Simulation summary

Task: estimate the r²SCAN result for H4 Na3 Rh1 in I4/mmm, #139.
Answer: mass density 3.07 g/cm^3, decomposition energy (negative if stable) 21 meV/atom and cohesive energy (E_coh) 2.58 eV per atom

Task: estimate the r²SCAN result for YV4P2 in P42/mnm.
Answer: enthalpy of formation -0.84 eV per atom

Task: estimate the HSE result for LiMgAlF6 in P312.
Answer: theoretical band gap 10.29 eV

Task: estimate the r²SCAN result for Mn3 N4 Si1 in I-4m2, #119.
Answer: enthalpy of formation -0.54 eV per atom

Q: What does r²SCAN give for Na1 O1 Sr2 in Cmme, #67?
A: The enthalpy of formation is -1.44 eV per atom.

Task: estimate the GGA-PBE result for Be3 Mn2 Pt1 in P6_3/mmc, #194.
Answer: highest magnetic moment on any atom 3.10 μB, magnetization 0.00 T, absolute value of the spin polarization at E_F 0.0 % and energy by which FM order is favored over the best competing order -270 meV per magnetic atom

Q: What does r2SCAN+U give for Cl3 Li1 V1 in P-31m, #162?
A: The volume is 20.3 Å³/atom.

Task: estimate the HSE result for K4 Nb1 O12 Ta3 in R-3m, #166.
Answer: net magnetic moment μ 0.00 μB per atom

Q: What does HSE give for Ca1 Cl1 I1 in P3m1, #156?
A: The theoretical lowest direct bandgap is 5.18 eV.

Task: estimate the GGA-PBE result for Al(CN2)(NH2) in Ima2, #46.
Answer: enthalpy of formation -0.48 eV per atom

Task: estimate the GGA-PBE result for H1 I1 Na2 O1 in C2/c, #15.
Answer: theoretical lowest direct bandgap 3.34 eV

Q: What does HSEsol give for B1 Cd1 Cu1 S3 in P2_1, #4?
A: The enthalpy of formation is -0.56 eV per atom.

Task: estimate the r2SCAN+U result for Pb2FeTaO6 in R3m.
Answer: net magnetic moment μ 0.00 μB per atom

When Ba1 Hg1 O2 (P6322) is measured, the volume is 20.59 Å³/atom (diffraction).
Q: What does r²SCAN give for Ba1 Hg1 O2 in P6_3/mmc, #194?
A: The volume is 23.5 Å³/atom.

Q: What does GGA-PBE give for B2 C2 Ce1 in P4/mbm, #127?
A: The mass density is 5.66 g/cm^3, the decomposition energy (negative if stable) is -6 meV/atom, the cohesive energy (E_coh) is 6.95 eV per atom and the D(E_F) is 0.98 per eV per atom.

Task: estimate the r2SCAN+U+V (U and V by linear response) result for NaTiF4 in P21/c (element: Ti).
Answer: highest r2SCAN+U+V on-site magnetic moment 0.70 μB